## CsKSb2SSe3 (#1), (001) plane strained biaxially by -1.5%
LDA results
volume: 32.0 Å³ per atom

## B19 WIr (Pmma), +0.8% biaxial strain in the (001) plane
PET-OMat-S (machine-learned potential) results
volume: 15.4 Å³ per atom
expt.: unstrained WIr (Pmma): volume 14.78 Å³/atom (diffraction)

## SrBaO4 (#5), keeping the SrCaO4 lattice
r²SCAN results
static permittivity: 10.9

## SnBiTe3 (#148)
PET-OMat-S+D3(BJ) (machine-learned potential) results
lowest optical phonon at the zone centre (negative if imaginary): 26.22 cm⁻¹

## MgAg2PbS4 (P-42m)
r²SCAN results
lowest optical phonon at the zone centre (negative if imaginary): 21.37 cm⁻¹
lattice thermal conductivity across the c axis at 300 K: 1.000 W/(m K)

## BaCu4P2 (#65)
PBEsol results
volume: 16.7 Å³ per atom

## ZrRhAu2 (#123)
LDA results
energy of formation: -0.50 eV per atom

## RbPN2 (#227)
PBEsol results
shear modulus (Hill average): 115.2 GPa
Young's modulus (Hill average): 283.6 GPa
elastic constant C11: 266.4 GPa
elastic constant C12: 129.7 GPa
elastic constant C44: 163.5 GPa

## Ti2PtN (#166)
rev-vdW-DF2 results
density of states within about 0.2 eV of the Fermi level: 0.588 states/eV per atom
mean Fermi velocity: 3.400 10⁵ m/s

## Au2AlBSe4 (#82)
B3LYP results
computed smallest direct gap: 1.591 eV

## L12 TiCo3 (Pm-3m), -1.2% biaxial strain in the (110) plane
PBEsol results
remark: doubtful: the cells may be in different spin or electronic states, so their differences needn't come from the stated change
lowest optical phonon at the zone centre (negative if imaginary): 204.8 cm⁻¹

## ZrSnSSe3 (P3m1), at 2 GPa
LDA results
remark: without LO-TO splitting
top optical phonon: 306 cm⁻¹

## LuAlSi2O7 (#5)
PBEsol results
lowest optical phonon at the zone centre (negative if imaginary): 89.44 cm⁻¹
mean electronic relative permittivity: 3.306
long-wavelength refractive index (mean over directions): 1.818

## Zn2Hg2SSe2Te (#25)
r²SCAN results
volume: 26.4 Å³ per atom

## SrBi2O6 (P-31m)
BLYP results
remark: doubtful
mean electronic relative permittivity: 4.777
long-wavelength refractive index (mean over directions): 2.186

## LiAgSO4 (I-4)
r²SCAN results
energy of formation: -1.54 eV per atom

## Sc2AgGa3 (#25)
PET-OMat-S (machine-learned potential) results
shear modulus (Hill average): 49.18 GPa
Young's modulus (Hill average): 123.1 GPa
Poisson's ratio (Hill average): 0.252
longitudinal speed of sound in a polycrystal: 4.927 km/s
transverse speed of sound in a polycrystal: 2.838 km/s
elastic Debye temperature: 355.1 K

## SrCaPt3Zn (#160), uniaxially strained by +1.5% along [1-100]
r2SCAN+SOC results
density of states within about 0.2 eV of the Fermi level: 0.277 states/eV per atom
energy relative to the unstrained cell: 2.178 meV/atom
uniaxial stress, positive in tension: 2.395 GPa

## Ra4SrO5 (I4/m), on the lattice of Ba4SrO5
r²SCAN results
static permittivity: 38.2

## Sr2GeSiN4 (#82)
PBEsol results
mean electron mass: 0.33 electron masses

## Sr2MgCd3In2Sn2 (#5)
PBEsol results
energy of formation: -0.38 eV per atom

## TiGeO4 (P21/c)
HSE06 results
remark: doubtful: it includes the strain energy of another functional's geometry
energy of formation: -2.45 eV per atom

## ZrVSe4 (#12)
optB86b-vdW results
remark: doubtful: it includes the strain energy of another functional's geometry
energy of formation: -0.97 eV per atom

## Al5PAsSb3 (Imm2), at 1 GPa
r²SCAN results
volume: 25.7 Å³ per atom

## Na2SiTeO6 (R3)
r²SCAN results
lattice constant a: 4.982 Å
lattice constant c: 15.87 Å
density: 4.348 g/cm³
mean distance to the nearest neighbour: 1.911 Å

## Fe2BiSbO8 (#71), uniaxially strained by +2.4% along [100]
HSE06 results
lattice constant a: 6.446 Å
lattice constant b: 6.463 Å
lattice constant c: 6.647 Å
density: 6.842 g/cm³
mean transverse strain: -0.896 %

## tetragonal zircon BiVO4, +1.6% biaxial strain parallel to (001), zero out-of-plane strain
PBEsol results
remark: without LO-TO splitting
top optical phonon: 842 cm⁻¹
expt.: unstrained BiVO4 (I41/amd): highest zone-centre phonon 858 cm⁻¹ (Raman)

## LiZrPtTl (#216)
PET-OMat-S (machine-learned potential) results
energy of formation: -0.56 eV per atom

## Cu3SnTe4 (#121)
LDA results
lowest optical phonon at the zone centre (negative if imaginary): 57.93 cm⁻¹

## BeZn2SeTeS (#8)
HSE06 results
volume: 21.8 Å³ per atom

## BaSrSeSO8 (P3m1), -1% biaxial strain in the (10-10) plane
PBEsol results
computed band gap: 4.10 eV

## Au2ZnGeTe2Se2 (#1)
r²SCAN results
remark: without LO-TO splitting
top optical phonon: 258 cm⁻¹